DFT results

EAM (force field) gives Cu3Au-type PdAu3 an incompressibility of 174 GPa.

PET-OMat-S (machine-learned potential) predicts that the (001) surface of nickel monoaluminide (NiAl) (space group Pmmn) (d_slab = 15.3 Å) has a surface energy of 1.20 J m⁻².

PBE+D3(BJ) predicts that a 2D form of 14H-cadmium diiodide (thickness 1 layer) has an average nearest-neighbor distance of 3.006 Å, a z_max − z_min of the atomic positions of 3.484 Å and an a-axis lattice constant of 4.242 Å.

GGA-PBEsol gives the (100) PdAg2 surface (space group C2/m) (d_slab = 16.9 Å) an E_vac − E_F of 4.60 eV.

When bulk LiGaS2 (Pna21) is measured, the band gap is 4.15 eV. r²SCAN gives the (010) surface of LiGaS2 (space group Pna21) (15.8 Å film) a theoretical minimum direct energy gap of 3.432 eV.

PBE+D3(BJ) predicts that AgGaBr4 (space group Cmcm) has a conduction-band effective mass of 0.45 m_e.

PET-MAD-S 1.6 (machine-learned potential) predicts that WMoSi4 (space group Cmmm) (remark: without LO-TO splitting) has an ω_max(Γ) of 438 cm-1.

rev-vdW-DF2 predicts that the (10-10) TaMoN2 surface (space group P-3m1) (d_slab = 9.9 Å) (remark: doubtful: it includes the strain energy of another functional's geometry) has a surface energy of 2.42 J m⁻².

GGA-PBEsol predicts that the (010) Al3As2Sb surface (space group Imm2) (d_slab = 6.2 Å) has an E_vac − E_F of 4.90 eV.

r2SCAN+D3(BJ) gives the neutral actinium vacancy in Ba3Ac (space group P6_3/mmc) (24-atom simulation cell, Ba-rich chemical potentials) a formation energy of 1.02 eV.

GGA-PBEsol predicts that the neutral oxygen vacancy in Ca4PSbO (space group I4mm) (periodic cell with 35 atoms) has an average outward breathing displacement of the defect's nearest neighbours of 0.052 Å and a maximum displacement of a host atom from its unrelaxed position of 0.101 Å.

r²SCAN predicts that InGaNAs (space group P3m1) (remark: doubtful: it includes the strain energy of another functional's geometry) has a formation energy of -0.19 eV/atom.

HSE gives a 2D form of diantimony tritelluride (Sb2Te3) an electron affinity (EA) of 4.32 eV.

RPBE gives selenium on the antimony site in KHgSb (space group P6_3/mmc) (12.5% Se doping) (remark: doubtful: the moment doesn't fit the electron count, so bands are partly filled on this k-mesh) a net spin magnetic moment per cell of 0.540 Bohr magnetons and a highest spin moment of any atom of 0.114 Bohr magnetons.

GGA-PBEsol gives the (100) ZrCuSiAs surface (space group P4/nmm) (d_slab = 5.5 Å) a density of electronic states g(E) within roughly 0.2 eV on either side of the Fermi level of 0.625 states/eV per atom.

LDA predicts that the (001) Hf3Zr2 surface (space group C2/m) (d_slab = 14.5 Å) has a density of electronic states g(E) within roughly 0.2 eV on either side of the Fermi level of 1.341 states/eV per atom.

GGA-PBEsol predicts that lead on the scandium site (site 1 of 2) in GaSc3O6 (space group R-3) (sublattice concentration 1/12) (remark: doubtful: it includes the strain energy of another functional's geometry) has an energy of substitution of 8.04 eV.

GGA-PBEsol predicts that the neutral oxygen vacancy in SrSnMoO6 (space group P312) (27-atom cell, chemical potentials of the pure elements) has a formation energy of 3.78 eV.

r²SCAN gives Ga substituting for Pt (next to 2 Ge, 2 Ni, 2 Pt and 4 Si) in PtNiGeSi (space group Pm) (1 in 8) (remark: doubtful: it includes the strain energy of another functional's geometry) an energy of substitution of 2.57 eV.

PBE+D3(BJ) gives HfZrSe2Te2 (space group Pm) an a-axis lattice constant of 6.362 Å, a lattice constant b of 3.799 Å, a c of 6.578 Å, a volumetric mass density of 7.133 g/cm^3, an average nearest-neighbor distance of 2.733 Å and a cell angle beta (conventional cell) of 90.02 deg.

GGA-PBEsol gives tungsten on the niobium site (site 2 of 2) in KBa2Nb3O9 (space group P-3m1) (16.7% W doping) an a-axis lattice constant of 5.711 Å, a c of 6.999 Å, a doped-site bond distance d_avg, averaged over the 6 nearest neighbours of 1.987 Å and a lattice volume change on a per-atom basis of -0.688 %.

In experiments on Ga0.5In0.5P (alloy, F-43m), the band gap is 1.9 eV (298 K, direct, random alloy (disordered Ga/In)). PW91 gives InGaP2 (space group Cm) a theoretical largest energy gap near the Fermi level of 1.099 eV and a theoretical highest occupied to lowest unoccupied eigenvalue gap of 1.099 eV.

AM05 predicts that the (100) surface of orthorhombic MgGeN2 (space group Pna21) (11.0 Å film) (remark: doubtful: it includes the strain energy of another functional's geometry) has a surface energy of 1.75 J m⁻².

Experiment gives CuO (C2/c) a volume of 10.13 Å³/atom (diffraction). GGA-PBEsol predicts that copper monoxide (CuO) (space group P4_2/mmc) has an atomic volume of 10.7 Å^3/atom.